Calculated properties

1. InGaPSb (space group Pm), -2.25% uniaxial strain along [100]: DFT-PBEsol calculated VBM–CBM gap 0.0 eV
2. Zn3SeTe2 (space group I-4m2, tetragonal), -1.2% uniaxial deformation along [001]: rev-vdW-DF2 calculated VBM–CBM gap 1.0 eV
3. NbTaAg2O6 (space group R3, rhombohedral), ε_biax = +3% in the (0001) plane: HSE06@PBE calculated VBM–CBM gap 3.7 eV
4. FeCu2SiTe4 (space group Fmm2, orthorhombic): mBJ (remark: doubtful: the gap is so narrow that the bands may be crossed or inverted) calculated VBM–CBM gap 0.1 eV
5. MgSr3O4 (space group P4/mmm, tetragonal): DFT-PBEsol calculated VBM–CBM gap 2.9 eV
6. Zn4Hg4S7Se (space group P3m1, trigonal), -3% uniaxial deformation along [0001]: DFT-HSE06 calculated VBM–CBM gap 1.2 eV
7. TiZrSr2O6 (space group Fm-3m, cubic): LAK calculated VBM–CBM gap 3.1 eV
8. Sb2SeTe2, 2D sheet: DFT-HSE06 calculated VBM–CBM gap 0.9 eV
9. SnTiSi2O8 (space group C2, monoclinic), lattice fixed to that of SnSi2GeO8: PBE0 calculated VBM–CBM gap 6.2 eV
10. RbI (space group Fm-3m, cubic), lattice fixed to that of KI: RPBE calculated VBM–CBM gap 4.2 eV [measured: unstrained RbI (rocksalt, Fm-3m): band gap 6.1 eV]
11. NaLiNb2O6 (space group R3): DFT-PBEsol calculated VBM–CBM gap 3.1 eV
12. ordered Si0.5Sn0.5 (space group C2/c, monoclinic): revPBE calculated VBM–CBM gap 0.2 eV